Simulation summary

[optB86b-vdW] wolframite-type MgWO4 (P2/c): average volume per atom = 11 A^3/atom [expt.: volume = 11.00 Å³/atom (diffraction)]
[revPBE] NaCl-type SrO: average volume per atom = 18 A^3/atom [expt.: volume = 14.99 Å³/atom (diffraction)]